Simulation summary

When Rb2HfFBr5 in I4mm is calculated with r2SCAN+D3(BJ), the frequency of the lowest Γ-point optical mode (negative values denote imaginary frequencies) is -29.35 cm⁻¹, the ⟨ε∞⟩ is 2.970, the direction-averaged n(0) is 1.723 and the ne − no is -0.078. We ran GGA-PBEsol on Cd2S5SeZn4 in P1, #1 ([001] axis strained uniaxially by +3%) and found that its static dielectric constant κ is 10. We ran DD-r2SCANH on ordered CsZn0.5Mg0.5IBr2 in I4/mmm, #139 and found that its calculated band gap is 3.5 eV. When NiCo2Sn2 in P3m1 is calculated with GGA-PBEsol, the ρ(300 K) is 18 μΩ-cm. When CuZn3 in P6_3/mmc, #194 is calculated with HSE, the calculated band gap is 0.0 eV. We ran TPSS on zirconium germanate in Cmmm, #65 and found that its calculated direct gap Eg,dir is 1.418 eV. When unstrained MnAlF5 (Cmcm) is measured, the volume is 12.03 Å³/atom (diffraction). When MnAlF5 in Immm (+2.4% biaxial strain in the (100) plane) is calculated with r²SCAN, the average volume per atom is 13 A^3/atom. When Cu2ZnSiS4 in Pc (-1% uniaxial strain along [100]) is calculated with r²SCAN, the static dielectric constant κ is 9. We ran TASK on Ga2STe2 in Cc, #9 and found that its electron effective mass m* is 0.40 m_e. We ran GGA-PBEsol on CdF6Si in R-3, #148 ((10-10) plane strained biaxially by -2%) and found that its frequency of the lowest Γ-point optical mode (negative values denote imaginary frequencies) is 114.1 cm⁻¹. We ran LDA on LiPSr in P-6m2, #187 (+2.4% biaxial strain in (11-20), no Poisson relaxation) and found that its frequency of the lowest Γ-point optical mode (negative values denote imaginary frequencies) is 114.5 cm⁻¹. We ran r²SCAN on NbRh in P2/m, #10 (under 6 GPa) and found that its frequency of the lowest Γ-point optical mode (negative values denote imaginary frequencies) is 80.81 cm⁻¹. When ordered Mg0.5Cd0.5S in R3m, #160 is calculated with AM05, the average volume per atom is 24 A^3/atom. When ordered Ba0.5Sr0.5Mg2InGa in Amm2, #38 is calculated with r²SCAN, the mean interatomic distance between strontium and its 16 nearest neighbouring atoms is 3.716 Å. Measurements on MgMoO4 (C2/m) find an optical gap of 4.97 eV (the energy at which the edge's Urbach tails converge, from 100 to 500 K, by optical absorption, on a single crystal). We ran TASK on wolframite-type magnesium molybdate in P2/c, #13 ((001) plane strained biaxially by -1.2%) and found that its calculated direct gap Eg,dir is 3.344 eV. We ran r²SCAN on CTaTi in Pmmn, #59 (fixed ZrTiC cell) and found that its density of states within about 0.2 eV of the Fermi energy is 0.582 states/eV per atom, its polarization-averaged intraband plasma energy is 3.629 eV and its ρ0λ averaged over transport directions is 14.09 10⁻¹⁶ Ω m². We ran SCAN+rVV10 on CaGeTe2 in Pm, #6 and found that its average volume per atom is 30 A^3/atom. When AsIn6P3Sb2 in P3m1, #156 ([1-100] axis strained uniaxially by -1%) is calculated with r2SCAN+D3(BJ)-ATM+SOC, the E(ε) − E(0) is 0.665 meV/atom and the stress along the uniaxial loading direction (positive for tension) is -0.737 GPa. When AlZn3 in I4/mmm, #139 is calculated with PET-OMAD-S (machine-learned potential), the ΔHf is 0.0 eV/atom. When ordered Ra2SrSe1.5S1.5 in C2, #5 is calculated with r²SCAN, the ⟨ε∞⟩ is 4.486 and the direction-averaged n(0) is 2.118. When ordered CaBr3.5Cl0.5 in P1, #1 is calculated with rVV10 (remark: doubtful: it includes the strain energy of another functional's geometry), the ΔHf is -1.5 eV/atom. We ran rVV10 on As4Li6LuY in C2/m, #12 (remark: doubtful: the gap is so narrow that the bands may be crossed or inverted) and found that its calculated band gap is 0.1 eV. We ran r2SCAN+rVV10 on VPb2I6 in C2/m and found that its harmonic mean of the directional hole effective masses is 1.199 m_e and its largest on-site spin moment is 2.810 μ_B. We ran PBEsol+DMFT on LaMgNi2P2 in P-3m1, #164 and found that its max. long-lived d moment (PM state) is 0.057 μ_B, its largest equal-time local magnetic moment of any d shell is 0.947 μ_B and its quasiparticle mass enhancement factor m*/mb is 1.201. When Rh3Ta4 in P6/mmm, #191 is calculated with HSE12s+SOC, the density of states within about 0.2 eV of the Fermi energy is 0.558 states/eV per atom. We ran EAM (force field) on Au3AgCu2 in P4/mmm and found that its elastic tensor component C44 is 57.05 GPa, its Poisson's ratio νH in the Hill approximation is 0.373, its speed of sound (longitudinal, polycrystalline) is 3.459 km s⁻¹, its transverse elastic wave velocity in the polycrystal is 1.556 km s⁻¹ and its elastic Debye temperature θD is 210.8 K. When HfS2Se2W in C2/m, #12 is calculated with r²SCAN (remark: doubtful: it includes the strain energy of another functional's geometry), the ΔHf is -1.0 eV/atom. We ran PET-OMAD-S+D3(BJ) (machine-learned potential) on SbScSe3 in P2_1/m, #11 ([100] axis strained uniaxially by +1%) and found that its average volume per atom is 24 A^3/atom. When Tl2SCl4IBr in I4mm is calculated with GGA-PBEsol, the ΔHf is -0.6 eV/atom. We ran GGA-PBEsol on CdLaMg2P3 in P6_3/mmc, #194 and found that its elastic Debye temperature θD is 337.9 K. We ran r²SCAN on Li2SiS3 in Cmc21 (at 6 GPa) and found that its frequency of the lowest Γ-point optical mode (negative values denote imaginary frequencies) is 86.14 cm⁻¹, its ⟨ε∞⟩ is 4.324 and its direction-averaged n(0) is 2.079. When Al2Ga2O8Si in C2/m, #12 is calculated with HSE, the calculated band gap is 5.4 eV.